Simulation summary

WC gives AgLiNb2O6 (R3, #146) a mean atomic volume of 11.6 A^3/atom. PBE gives A15 Nb3Ge a mean atomic volume of 17.2 A^3/atom. Experimentally, Nb3Ge (Pm-3n) has a volume of 17.25 Å³/atom (diffraction). WC predicts that ordered Ta0.5Nb0.5Co3 (P-6m2, #187) has an electronic density of states near the Fermi level (within about 0.2 eV) of 0.921 states/eV per atom. r²SCAN gives W3NbS5Se3 (P3m1, #156) (remark: doubtful: it includes the strain energy of another functional's geometry) a heat of formation of -0.85 eV atom⁻¹. PBEsol predicts that Zr4AlPb (P-6m2, #187) has a heat of formation of -0.32 eV atom⁻¹. PET-OMat-S+D3(BJ) (machine-learned potential) predicts that Sr3SSe2 (P-6m2, #187) has a mean atomic volume of 29.1 A^3/atom. GW (G₀W₀@PBEsol) gives zinc-blende ZnSe (F-43m) a calculated lowest direct bandgap of 2.060 eV. In the lab, it shows a band gap of 2.7 eV (p-type). GFN1-xTB (tight binding) gives beta-Si3N4 (P63/m) (+0.75% uniaxial strain along [0001]) a mean atomic volume of 11.4 A^3/atom. As measured, unstrained Si3N4 (P63/m) has a volume of 10.39 Å³/atom (200 K, diffraction). PBEsol gives PrAu2Al2 (P4/nmm, #129) (under biaxial strain of +0.75% in the (110) plane) a lattice strain Δd/d0 of the (110) planes of -1.037 %. PET-OMat-S+D3(BJ) (machine-learned potential) gives In2GaAsSb2 (P3m1, #156) (6 GPa) (remark: without LO-TO splitting) a maximum zone-center phonon frequency (no LO-TO splitting) of 239 cm⁻¹. PBEsol gives GaAlSb2 (Pmc21) a heat of formation of -0.10 eV atom⁻¹. PBEsol predicts that KAgMnS2 (I-4m2) (remark: not the ground state) has a theoretical density of 4.048 g/cm3, a ⟨dNN⟩ of 2.687 Å, a cell parameter a of 4.051 Å, a length of lattice vector c of 13.30 Å and an average of the 4 shortest interatomic distances from the Ag site of 2.506 Å. LDA gives In2Ga3AuSb6 (P3m1, #156) a cell parameter a of 4.350 Å, a length of lattice vector c of 21.53 Å, a theoretical density of 6.431 g/cm3 and a ⟨dNN⟩ of 2.647 Å. PBE gives Er2Ti2Ni15 (R-3m, #166) a heat of formation of -0.32 eV atom⁻¹. PET-MAD-S 1.6 (machine-learned potential) gives CuCd2GaS4 (I-42m) (-3.6% biaxial strain in the (100) plane, other dimensions held) (remark: without LO-TO splitting) a maximum zone-center phonon frequency (no LO-TO splitting) of 363 cm⁻¹. PBE+D3 gives ordered In0.5Al0.5N (Cm, #8) (uniaxially strained by +3.6% along [010]) a hole eff. mass (directional harmonic avg.) of 0.445 m₀. LDA predicts that W2Ni (Fm-3m, #225) has a mean atomic volume of 15.2 A^3/atom. PBE+D3(BJ) gives VI2 (P-3m1, #164) a cell parameter a of 4.046 Å, a length of lattice vector c of 6.494 Å, a theoretical density of 5.498 g/cm3 and a ⟨dNN⟩ of 2.813 Å. In experiments on it, a = 4.06 Å and the density is 5 g/cm³ (CdI2 type, 293 K, pyknometry). GW (G₀W₀@PBE) predicts that ordered WS1.5Se0.5 (P3m1, #156) (under biaxial strain of -2.4% in the (0001) plane) has a calculated energy gap of 1.30 eV. PBE gives wurtzite InN (P63mc) (+3% biaxial strain in the (0001) plane) a mean atomic volume of 16.7 A^3/atom. In the lab, unstrained InN (P63mc) shows a volume of 15.39 Å³/atom (diffraction). PBE+U gives Fe3GeO5 (Pmn21, #31) a heat of formation of -1.71 eV atom⁻¹. WC predicts that a freestanding sheet of InSb3S6 (remark: doubtful) has an EA of 4.84 eV. PBEsol+SOC gives a freestanding sheet of NbTe2 (isotropic in-plane strain of +2.4%) an electronic density of states near the Fermi level (within about 0.2 eV) of 1.018 states/eV per atom. LDA gives ordered W0.75Mo0.25Ge0.25Si1.75 (Cm, #8) (under biaxial strain of +1.2% in the (001) plane) an electronic density of states near the Fermi level (within about 0.4 eV) of 0.154 states/eV per atom.